1. SrAg2SeTe (P3m1): PET-OMAD-S (machine-learned potential) atomic volume 25.9 Å³/atom
2. Ge3N (Cmmm): optPBE-vdW atomic volume 36.4 Å³/atom
3. Hf5Mn3 (P4/mmm): r²SCAN atomic volume 17.2 Å³/atom
4. SnGe6Se3Te4 (R3m): r²SCAN+rVV10 atomic volume 25.9 Å³/atom
5. Ge4SiC3 (Pmm2), at p = 8 GPa: r²SCAN+rVV10 atomic volume 14.5 Å³/atom
6. Cr6IrRh (Pm-3), +1% biaxial strain in the (001) plane: r²SCAN atomic volume 12.3 Å³/atom
7. Mg2Pb3S4Se (Imm2): r²SCAN atomic volume 30.6 Å³/atom
8. Rb2PdPtO4 (Amm2), +1.2% biaxial strain parallel to (100): DFT-LDA atomic volume 20.0 Å³/atom
9. Zr4PtIn2Ga (I4mm): r²SCAN atomic volume 20.2 Å³/atom
10. Ca2AlCrF10 (P-1): HSE atomic volume 13.8 Å³/atom
11. La2Mo2C3 (C2/m), +3% biaxial strain in the (100) plane: SevenNet-0 (machine-learned potential) atomic volume 16.9 Å³/atom
12. HgZn3S4 (P3m1), -2% biaxial strain parallel to (0001): Stillinger-Weber (force field) atomic volume 20.7 Å³/atom
13. Ce2HfO6 (P-3m1), -1% [0001] uniaxial strain: r²SCAN atomic volume 12.4 Å³/atom
14. YMnGe2 (Cmcm): GGA-PBEsol (remark: not the ground state) atomic volume 18.4 Å³/atom
15. platinum disulfide (Pnnm): GGA-PBEsol atomic volume 17.5 Å³/atom [measured: PtS2 (P-3m1): volume = 18.26 Å³/atom (diffraction)]
16. Nb5Pt3 (P-4m2): PET-MAD-S 1.6 (machine-learned potential) atomic volume 16.9 Å³/atom
17. Al5GaN5As (P1): r²SCAN+D4+SOC atomic volume 12.1 Å³/atom
18. Ca5Pt4 (C2/m), +0.75% biaxial strain parallel to (001): r²SCAN atomic volume 24.1 Å³/atom
19. WRu3 (Pm-3m): GAM atomic volume 14.2 Å³/atom
20. MgPb3Se2Te2 (R3m), -2% biaxial strain parallel to (10-10): PET-OMat-S (machine-learned potential) atomic volume 29.9 Å³/atom
21. FeIr4In3 (P4/mmm): DFT-LDA atomic volume 15.4 Å³/atom
22. Hf4PbC2As (P-6m2): GGA-PBEsol atomic volume 16.5 Å³/atom
23. Mo2Re2S5TeSe2 (Pm), +0.5% [100] uniaxial strain: r²SCAN+D3(BJ) atomic volume 19.3 Å³/atom
24. MgHfBi (P4/nmm): SG4 atomic volume 23.4 Å³/atom